Calculated properties

Sn2GeS3 (P-3m1)
functional: DFT (PBE)
remark: without LO-TO splitting
maximum zone-center phonon frequency (no LO-TO splitting): 233 cm⁻¹

C1 N4 Si1 Ta4 W4 (No. 21)
functional: MACE-MPA-0 (machine-learned potential)
wavenumber of the lowest-lying optical phonon at the Brillouin zone centre (negative if imaginary): -58.63 cm⁻¹

chromium diantimonide (CrSb$_{2}$) (No. 43), +3% biaxial (010) strain at constant perpendicular cell length
functional: DFT (PBE)
net magnetic moment μ: 0.00 μB per atom
observed: unstrained CrSb2 (I4/mcm): saturation moment per atom 0.4 μB (saturation moment)

Ga4 Se1 Te3 (No. 156), uniaxially strained by +1% along [0001]
functional: vdW-DF-cx
computed minimum direct band gap: 0.486 eV

S8 Sn2 Ti1 Zr1 (No. 12), (001)-plane biaxial strain: -1.2%
functional: r2SCAN meta-GGA
longest Sn bond length in the first coordination shell: 2.603 Å
strain along the (001) plane normal: 0.509 %

Rb2GeSe3 (C2/m), -1.5% biaxial strain in the (001) plane
functional: DFT-LDA
CBM effective mass: 0.83 m0

In3 Sb3 Se1 Te8 (No. 8), +1.6% biaxial (001) strain at constant perpendicular cell length
functional: PET-OMat-S+D3(BJ) (machine-learned potential)
strain-induced change in total energy: 4.638 meV atom⁻¹
mean biaxial stress (tension positive): 1.472 GPa

copper cobalt tin selenide (Cu$_{2}$CoSnSe$_{4}$) (No. 42), uniaxially strained by -3% along [001]
functional: DFT (PBEsol)
a: 8.005 Å
lattice parameter b: 8.073 Å
unit-cell edge length c: 10.73 Å
crystal density: 5.948 g/cc
mean nearest-neighbour distance: 2.365 Å
shortest Sn nearest-neighbour distance: 2.636 Å
observed: unstrained Cu2CoSnSe4 (tetragonal, I-42m): density 5.66 g/cm³ (calculated from X-ray cell)

Ge1 O8 Si1 Sn2 (No. 47), (001)-plane biaxial strain: +0.5%
functional: HSE06@PBE
computed minimum direct band gap: 2.812 eV

Se4 Ta1 Y1 (No. 187), lattice fixed to that of InTaSe$_{4}$
functional: rev-vdW-DF2
DOS within ~0.2 eV of E$_{F}$: 1.035 states/eV per atom

quartz (silicon(IV) oxide) (No. 154), (0001)-plane biaxial strain: -0.8%
functional: SCAN
remark: doubtful: it includes the strain energy of another functional's geometry
strain-induced change in total energy: 2.217 meV atom⁻¹

In5 Ni6 Pd1 (No. 44), (001)-plane biaxial strain: +2%
functional: PW91
DOS within ~0.4 eV of E$_{F}$: 0.630 states/eV per atom

wolfram (W) (No. 139)
functional: DFT (PBEsol)
DOS within ~0.4 eV of E$_{F}$: 0.727 states/eV per atom
highest Gamma-point phonon wavenumber of the calculated cell: 231.0 cm⁻¹

Au1 In1 O2 (No. 166)
functional: DFT (PBEsol)
average volume per atom: 14.7 A^3/atom

N2 Na1 Sb1 (No. 166)
functional: DFT (PBE)
heat of formation: 0.27 eV/atom

Nb1 Se1 Te1, two-dimensional (2D) nanosheet
functional: DFT (PBEsol)
mean nearest-neighbour distance: 2.647 Å
thickness between the outermost atoms: 3.793 Å
a: 3.479 Å
lattice parameter b: 6.048 Å
mean distance between the niobium site and the 8 closest atoms: 2.857 Å

Al1 In1 O3 (No. 12)
functional: optB88-vdW
CBM effective mass: 0.26 m0

wurtzite indium monoantimonide
functional: DFT (PBE)
average volume per atom: 36.5 A^3/atom
observed: InSb (F-43m): volume 33.85 Å³/atom (diffraction)

Hg3 S2 Sn1 Te2 (No. 123)
functional: r2SCAN meta-GGA
DOS within ~0.2 eV of E$_{F}$: 0.352 states/eV per atom

CdMn2O4 (Fddd)
functional: revPBE
net magnetic moment μ: 0.00 μB per atom

WMoO6 (P4/mmm), at 9 GPa
functional: HSE06@PBE
computed bandgap: 1.82 eV

MnCl2 (R-3m), on the lattice of CoCl2
functional: rVV10
C$_{44}$: 10.72 GPa
maximum site-projected spin moment: 4.324 μ_B
Poisson's ratio (Voigt–Reuss–Hill average): 0.331

Au1 Bi1 Li2 (No. 216)
functional: DFT (PBEsol)
average volume per atom: 18.8 A^3/atom
observed: volume 18.38 Å³/atom (diffraction)

Cd3BeS2Se2 (Cmm2)
functional: r2SCAN meta-GGA
heat of formation: -0.82 eV/atom